optB86b-vdW run on tetragonal V4Au in No. 87, at the lattice parameters of Ta4Au finished: density of electronic states g(E) within roughly 0.2 eV on either side of the Fermi level = 1.351 states/eV per atom
LDA run on cubic perovskite RbTaO3 finished: volume = 12.7 Å³ per atom [experimental value: RbTaO3 (C2/m): volume = 16.53 Å³/atom (diffraction)]
rVV10 run on orthorhombic Zn2Si in No. 71 (remark: doubtful: it relaxed to a cell whose proportions differ from the given one's by over 8%) finished: volume = 16.3 Å³ per atom
HSE06 run on tetragonal Ca2La4Sn2CN in No. 139 finished: bulk modulus = 67 GPa
r2SCAN run on Sn2Ge3Se2S3 in Cm finished: volume = 24.1 Å³ per atom
SevenNet-0 (machine-learned potential) run on cubic CrTiCoSi in No. 216 finished: bulk modulus = 220 GPa
MACE-MPA-0 (machine-learned potential) run on rhombohedral Zr2FeZn3 in No. 166 finished: bulk modulus = 108 GPa
r2SCAN run on orthorhombic V3WSi2 in No. 42 finished: density of electronic states g(E) within roughly 0.2 eV on either side of the Fermi level = 0.944 states/eV per atom, direction-averaged Drude plasma frequency = 3.524 eV, ⟨ρλ⟩ (orientational average) = 10.84 10⁻¹⁶ Ω m²
HSE06 run on monoclinic Li2CaLa3Co3Cu3 in No. 5 (remark: doubtful: the cell and its end members may not have kept one structure) finished: alloy formation enthalpy from the Amm2 parent compounds CaLaCoCu and LiLaCoCu = -3.430 meV per atom
GFN1-xTB (tight binding) run on BN in P-6m2 finished: energy relative to the P63/mmc phase = -0.13 meV per atom
r²SCAN+rVV10 run on monoclinic Ti4AsPS4 in No. 10 (remark: doubtful: it includes the strain energy of another functional's geometry) finished: alloy formation enthalpy from the R-3m parent compounds Ti2PS2 and Ti2AsS2 = 2.496 meV per atom
PBEsol run on hexagonal NaAlAsH in No. 186, +1% [11-20] uniaxial strain finished: static k value = 11.2
BEEF-vdW run on hexagonal Ca3Al in No. 187 finished: c13 = 9.70 GPa, c33 = 53.60 GPa, c44 = 7.08 GPa, polycrystalline Poisson's ratio ν (Hill average) = 0.369
r2SCAN run on tetragonal BeHgS2 in No. 115, uniaxial [001] strain of -2.25%, laterally clamped finished: mean nearest-neighbor separation = 2.237 angstrom, shortest Hg–neighbor distance in the first coordination shell = 2.521 angstrom, longest center-to-vertex distance in the Hg coordination polyhedron = 2.521 angstrom
r²SCAN+D4 run on tetragonal Fr2KSbH2F4 in No. 139 finished: ΔHf = -1.83 eV/atom
LDA run on monoclinic AgAuS2 in No. 12 finished: theoretical Eg = 0.00 eV
PBEsol run on trigonal CsPbInCl6 in No. 149, -1.6% [11-20] uniaxial strain finished: volume = 36.1 Å³ per atom
PBEsol run on orthorhombic MnFe2 in No. 63, +2.4% isotropic strain within the (100) plane (remark: without LO-TO splitting) finished: highest phonon wavenumber at q = 0 (without LO–TO splitting) = 296 cm-1
r2SCAN run on Rb2KTcO4 in I-4, at 5 GPa finished: volume = 17.7 Å³ per atom
r²SCAN+SOC run on rhombohedral Zn2Cu3Ge in No. 166 finished: ΔHf = 0.05 eV/atom
HSE06 run on tetragonal CuAl3P2Se2 in No. 115 finished: theoretical Eg = 1.94 eV
PET-OMat-S (machine-learned potential) run on tetragonal Cd4HgS5 in No. 119 finished: ΔHf = -0.54 eV/atom
rMS-RPBEl run on tetragonal PtAu2Cu4 in No. 139 finished: ΔHf = -0.02 eV/atom
HSE06 run on hexagonal TiRu3 in No. 194 finished: volume = 13.8 Å³ per atom